Simulation summary

When Mg5Se2Te3 (space group Cm) is calculated with r2SCAN+D4 (remark: doubtful), the hole mass (harmonic mean over directions) is 0.550 m_e.
We ran DFT-LDA on Ti3ZrSi4 (space group Pmm2) (remark: doubtful: it relaxed to a cell whose proportions differ from the given one's by over 8%) and found that its volume is 14.7 Å³ per atom.
We ran MACE-MPA-0 (machine-learned potential) on SiO2 (space group Pna2_1) (uniaxial strain ε = +1.6% along [001]) and found that its energy relative to the unstrained cell is 0.781 meV/atom and its uniaxial stress, positive in tension is 1.000 GPa.
When YIn4N5 (space group C2/m) is calculated with DFT (PBEsol), the transverse speed of sound in a polycrystal is 3.487 km/s and the elastic Debye temperature is 492.1 K.
When FeSrSO2 (space group P4/mmm) is calculated with DFT-LDA, the volume is 13.4 Å³ per atom.
When Nb2Ta2AsN3 (space group C2) is calculated with DFT-LDA, the volume is 12.2 Å³ per atom.
We ran DFT (PBEsol) on Ta2O5 (space group Pmmn) (+1.5% uniaxial strain along [001]) and found that its electron effective mass is 0.47 electron masses.
When CdZnO2 (space group P3m1) (-1.5% biaxial strain in the (0001) plane) is calculated with DFT (PBEsol), the energy relative to the unstrained cell is 2.961 meV/atom and the mean in-plane stress, positive in tension is -2.141 GPa.
When TaSi3Ge4 (space group P-43m) is calculated with PET-OMat-S (machine-learned potential), the lowest optical phonon at the zone centre (negative if imaginary) is 77.84 cm⁻¹.
We ran MACE-MPA-0+D3(BJ) (machine-learned potential) on TiZrO4 (space group P2_1/c) and found that its formation energy is -3.34 eV per atom. As measured, TiZrO4 (alloy, Pbcn) has a formation enthalpy of -2024 kJ/mol, or -3.496 eV/atom (298.15 K, oxide-melt solution calorimetry).
When Nb3TaCP3 (space group R3m) is calculated with MACE-MPA-0 (machine-learned potential), the shear modulus (Hill average) is 64.34 GPa, the Young's modulus (Hill average) is 170.2 GPa, the elastic constant C11 is 305.0 GPa, the elastic constant C12 is 106.0 GPa, the elastic constant C13 is 121.0 GPa and the elastic constant C33 is 178.9 GPa.
We ran DFT (PBEsol) on AlInSc2N4 (space group P2/m) and found that its lowest optical phonon at the zone centre (negative if imaginary) is 147.8 cm⁻¹.
We ran DFT (PBE) on Al2NiRu (space group Fm-3m) and found that its density of states within about 0.2 eV of the Fermi level is 0.410 states/eV per atom, its mean Fermi velocity is 4.419 10⁵ m/s, its Drude plasma energy (mean over directions) is 4.836 eV and its resistivity times mean free path, ρλ (mean over directions) is 12.95 10⁻¹⁶ Ω m².
When AlIn5N6 (space group R3) (-2.4% (0001) biaxial strain) is calculated with DFT (PBE), the energy relative to the unstrained cell is 15.11 meV/atom and the mean in-plane stress, positive in tension is -6.780 GPa.
When B1 AgBr is calculated with PW91, the electron effective mass is 0.20 electron masses. As measured, AgBr (Fm-3m) has an electron mass of 0.215 m_e.
When Al2AsP (space group R3m) is calculated with DFT (PBE), the volume is 22.2 Å³ per atom.